Simulation summary

## monoclinic HfY₂GeO₇ (Cm), under uniaxial strain of +1.6% in the [010] direction
DFT-PBE results
strain energy: 0.763 meV atom⁻¹
uniaxial stress (+ tensile, − compressive): 1.000 GPa

## orthorhombic PdCoFe₆ (Amm2)
DFT-PBEsol results
V/N: 11.7 Å³/atom

## orthorhombic tungsten trisulfide (Imma)
GFN1-xTB (tight binding) results
V/N: 19.4 Å³/atom

## low cristobalite (silica)
DFT-r2SCAN results
calculated minimum direct energy gap: 6.341 eV
measured: SiO2 (P42/mnm): optical gap 8.75 eV (single crystal, 290 K, optical absorption threshold)

## trigonal MoWSeTe₃ (P3m1), at 3 gigapascals
rev-vdW-DF2 results
a: 3.434 angstrom
c: 13.34 angstrom
density: 9.041 g/cm3
average nearest-neighbor distance: 2.661 angstrom
smallest first-neighbour distance of selenium: 2.553 angstrom
largest Se–ligand distance in the first coordination shell: 2.553 angstrom

## hexagonal IrRu (P6̄m2), (0001) in-plane biaxial strain of -1%
PET-OMat-S (machine-learned potential) results
V/N: 13.9 Å³/atom

## WMo7N8 (P-6m2)
DFT-PBEsol results
remark: without LO-TO splitting
top zone-centre optical mode: 627 cm⁻¹

## tetragonal Ag₄Ni₃ (I4/mmm)
vdW-DF-C09 results
electronic density of states near the Fermi level (within about 0.2 eV): 0.923 states/eV per atom
spin polarization around the Fermi energy: -39.20 %
maximum atom-resolved spin moment: 0.508 Bohr magnetons

## indium(I) iodide, free-standing 2D crystal, in-plane uniaxial ε = -0.5%, ⊥ shortest lattice translation
DFT (LDA) results
CBM effective mass: 0.20 mₑ

## orthorhombic Ni₃MnC₃ (Pnma)
DFT-PBE results
a: 15.00 angstrom
length of lattice vector b: 2.542 angstrom
c: 7.017 angstrom

## zinc-blende TiC (F-43m)
GFN1-xTB (tight binding) results
V/N: 12.0 Å³/atom
measured: TiC (Fm-3m): volume 10.13 Å³/atom (diffraction)

## tetragonal Al₈NiLa₂ (P4/mmm)
DFT-PBE results
formation enthalpy: -0.36 eV atom⁻¹